Simulation summary

- In3Al2PAs4 (R3m), (11-20) surface, 8.4 Å film: SCAN EA 3.93 eV
- ZnSiAsSb, (11-20) film, about 8 Å thick (on the ordered crystal's own axes), with P for the outermost As: DFT-PBEsol EA 4.61 eV
- InGaAlN3 (P21), (001) surface, 14.7 Å film: rVV10 EA 4.74 eV
- ordered Mg0.5Cd0.5Te (11-20) (R3m), d_slab = 4.6 Å: DFT-r2SCAN EA 3.08 eV
- Pb3Si5 (11-20) (R3m), d_slab = 4.3 Å: DFT (LDA) EA 4.51 eV
- ScInN2 (P4/mmm), (110) surface, 11.3 Å film: DFT-HSE06 EA 3.09 eV
- BN (P-6m2), sheet, 1 layer: rev-vdW-DF2 EA 1.68 eV; vs measured: BN (cubic, F-43m): electron affinity = -0.3 eV
- rhombohedral S2W, two-dimensional structure, 2-layer stack: PBE+D3(BJ) (remark: doubtful) EA 3.80 eV
- FNSr2 (11-20) (R-3m), d_slab = 7.6 Å: DFT-HSE06 EA 1.59 eV
- rhombohedral CdO3Sn (0001), d_slab = 15.0 Å: DFT-PBE EA 4.83 eV
- Pb5S3SeTe (R3m), (11-20) surface, 4.3 Å film: DFT-PBE EA 3.16 eV
- ordered SnSe0.5S1.5 (P-3m1), two-dimensional structure, 2-layer stack: DFT (LDA) EA 5.56 eV
- In2GaSb3 (I-4m2), (100) surface, 6.9 Å film: DFT-HSE06 EA 4.17 eV
- CdI2-type HfSe2, two-dimensional structure, 4-layer stack: DFT-PBE EA 5.08 eV
- InTe, two-dimensional structure: DFT-PBEsol EA 3.81 eV
- R8 Si (R-3), (11-20) surface, 7.0 Å film, hydrogen-capped: DFT (LDA) EA 3.70 eV
- AlGa3In2N6 (10-10) (P31m), d_slab = 14.8 Å: DFT-PBEsol EA 4.24 eV
- zinc-blende GaN (F-43m), (110) surface, 9.5 Å film: DFT (LDA) EA 4.56 eV; vs measured: GaN (P63mc): electron affinity = 4.1 eV (n-type)
- ZrSe2 (Pca21), (100) surface, 13.3 Å film: DFT-PBEsol EA 3.31 eV; vs measured: ZrSe2 (P-3m1): electron affinity = 5.02 eV ((001) face, photoemission threshold minus known band gap)
- GeSb2Se4, sheet: DFT (LDA) (remark: doubtful) EA 4.92 eV
- MgZnO2 (R3m), (11-20) surface, 9.7 Å film: DFT-PBEsol EA 3.69 eV
- CsCl-type BrRb (110) (Pm-3m), d_slab = 8.6 Å: PBE+D3 EA 1.57 eV
- cuprite Cu2O (111), d_slab = 9.8 Å: DFT-PBEsol EA 4.35 eV; vs measured: Cu2O (cuprite, Pn-3m): electron affinity = 3.1 eV (300 K, approximate)
- β-N4Si3 (0001), d_slab = 7.3 Å: DFT-PBE EA 3.73 eV; vs measured: N4Si3 (amorphous): electron affinity = 2.1 eV